First-principles data

When tetragonal CuCaBN (P4/nmm, tetragonal) is calculated with DFT (r2SCAN), the density of states within about 0.4 eV of the Fermi level is 0.250 states/eV per atom.

We ran hybrid DFT (HSE06) on hafnium replacing niobium in tetragonal ZnMoNb2 (P4/mmm, tetragonal) (1-in-16 replacement) and found that its density of states within about 0.4 eV of the Fermi level is 0.407 states/eV per atom.

When a (001)-oriented surface of tetragonal Y4Ge2N (I4/mmm, tetragonal) (thickness t = 15.1 Å) is calculated with TM, the work function is 2.8 eV.

We ran DFT (LDA) on lead replacing indium (site 3 of 6) in trigonal In3N2P (P3m1, trigonal) (1-in-18 replacement) and found that its density of states within about 0.4 eV of the Fermi level is 0.113 states/eV per atom.

As measured, undoped AgGaS2 (chalcopyrite, I-42d) has a band gap of 2.68 eV. When ruthenium replacing gallium in tetragonal silver gallium sulfide (1-in-10 replacement) is calculated with hybrid DFT (HSE06), the theoretical widest gap near the Fermi level is 0.959 eV, the theoretical gap between filled and empty levels is 0.959 eV, the net spin moment of the cell is 1 μB and the largest spin moment on one atom is 0.636 μB.

When a (110)-oriented surface of zircon-type CrTmO4 (thickness t = 5.0 Å) is calculated with PBEsol+DMFT, the largest lasting moment of a d shell in the paramagnet is 0.970 μB, the largest instantaneous moment of a d shell is 1.789 μB and the mass enhancement of the quasiparticles is 2.392.

When monoclinic Ni6CoHf2 (C2/m, monoclinic) is calculated with optPBE-vdW, the net moment is 0.1 μB/atom.

When copper replacing zinc in cubic ZnYMgCa (F-43m, cubic) (1-in-8 replacement) is calculated with DFT (r2SCAN), the substitution energy is 0.7 eV.

When a (100)-oriented surface of monoclinic Mo2Ti3WC6 (C2/m, monoclinic) (thickness t = 13.7 Å) is calculated with vdW-DF3-opt2 (remark: doubtful: it includes the strain energy of another functional's geometry), the surface energy is 3.4 J/m2.

We ran r2SCAN+rVV10 on ScBiFe2O6 (R3) and found that its density of states within about 0.4 eV of the Fermi level is 0.034 states/eV per atom, its spin polarisation near the Fermi level is -45.22 % and its largest spin moment on one atom is 3.881 μB.

When a neutral cobalt-on-yttrium antisite in orthorhombic Co2YLa (Amm2, orthorhombic) (28-atom supercell) is calculated with DFT (r2SCAN), the density of states within about 0.4 eV of the Fermi level is 0.867 states/eV per atom, the spin polarisation near the Fermi level is -23.40 %, the net spin moment of the cell is 13.81 μB and the largest spin moment on one atom is 2.059 μB.

We ran hybrid DFT (HSE06) on a (001)-oriented surface of monoclinic YS2 (yttrium disulfide) (P2_1/c, monoclinic) (thickness t = 3.9 Å) and found that its ionization energy is 6.9 eV.

As measured, KBr (Fm-3m) has a volume of 35.94 Å³/atom (diffraction). When B1 potassium bromide is calculated with PBEsol+D3(BJ), the volume is 33 Å³/atom.

When tetragonal Ba3O2 (I4_1md, tetragonal) is calculated with DFT (PBEsol), the volume is 36 Å³/atom.

When a neutral gold-on-silver antisite (next to 3 Ag, 6 Au and 3 In) in monoclinic In3Ag4Au5 (Cm, monoclinic) (36-atom supercell, elemental reference states) is calculated with r2SCAN+SOC (remark: doubtful: it includes the strain energy of another functional's geometry), the defect formation energy is 0.0 eV.

When the (100) surface of Nb2Se (C2/m) (6.9 Å film) is calculated with DFT (PBEsol), the work function is 3.9 eV.

We ran hybrid DFT (HSE06) on mercury replacing indium (site 2 of 3) in orthorhombic In4Pd3RhSr2 (C222, orthorhombic) (1-in-12 replacement) and found that its substitution energy is 0.4 eV.

When a (11-20)-oriented surface of trigonal In2Au5Sb2 (P-3m1, trigonal) (thickness t = 6.1 Å) is calculated with DFT (r2SCAN), the mean distance to the nearest neighbour is 2.737 Å, the distance between the film's outermost nuclei is 4.540 Å and the shortest distance between two atoms is 2.687 Å.

When silicon replacing niobium (7-fold site) in tetragonal Nb5Se4 (I4/m, tetragonal) (1-in-15 replacement) is calculated with DFT (r2SCAN), the density of states within about 0.4 eV of the Fermi level is 0.490 states/eV per atom.

We ran DFT (PBEsol) on neutral interstitial copper in orthorhombic Cu2O3 (copper(III) oxide) (Cmmm, orthorhombic) (30-atom simulation cell, Cu-rich chemical potentials) (remark: doubtful) and found that its defect formation energy is 0.2 eV.

When the neutral palladium vacancy (13-fold site) in rhombohedral Al3GaPd4 (R3, rhombohedral) (32-atom supercell, elemental reference states) is calculated with DFT (PBEsol), the defect formation energy is 2.3 eV.

When a (111)-oriented surface of cubic Al2Sc6O (Fm-3m, cubic) (thickness t = 10.1 Å) is calculated with hybrid DFT (HSE06), the density of states within about 0.2 eV of the Fermi level is 0.817 states/eV per atom.

When ScZrNi2 (Fm-3m) is calculated with optB86b-vdW (remark: doubtful: it includes the strain energy of another functional's geometry), the energy of formation is -0.5 eV/atom.

When rhombohedral ZnCs4As2 (R-3m, rhombohedral) is calculated with PET-OMat-S (machine-learned potential) (remark: without LO-TO splitting), the top optical phonon is 297 cm-1.

When a (100)-oriented surface of monoclinic Y6BS5 (C2/m, monoclinic) (thickness t = 9.4 Å) is calculated with SG4, the density of states within about 0.2 eV of the Fermi level is 0.451 states/eV per atom.

When monoclinic V3WSe8 (Cm, monoclinic) is calculated with PBEsol+DMFT, the largest lasting moment of a d shell in the paramagnet is 0.576 μB, the largest instantaneous moment of a d shell is 1.889 μB and the mass enhancement of the quasiparticles is 1.513.

When the (100) surface of SrPtAuAl5 (Imm2) (10.3 Å film) is calculated with r2SCAN+D3(BJ)-ATM, the work function is 4.2 eV.

When CdHg6SeS6 (Imm2) is calculated with Stillinger-Weber (force field), the elastic Debye temperature is 209.7 K.

When a (010)-oriented surface of monoclinic Tl5F3Br2 (C2/m, monoclinic) (thickness t = 8.6 Å) is calculated with hybrid DFT (HSE06), the electron affinity is 2.2 eV.

When a (11-20)-oriented surface of trigonal Hf3ScC2S2 (P3m1, trigonal) (thickness t = 8.4 Å) is calculated with HSEsol (remark: doubtful: it includes the strain energy of another functional's geometry), the surface energy is 2.6 J/m2.

We ran hybrid DFT (HSE06) on a (10-10)-oriented surface of trigonal GaInPt4Y2 (P-3m1, trigonal) (thickness t = 11.5 Å) and found that its density of states within about 0.2 eV of the Fermi level is 0.410 states/eV per atom.

When a (010)-oriented surface of monoclinic Ga4Ag2Sc3 (C2/m, monoclinic) (thickness t = 8.8 Å) is calculated with DFT (PBEsol), the work function is 4.2 eV.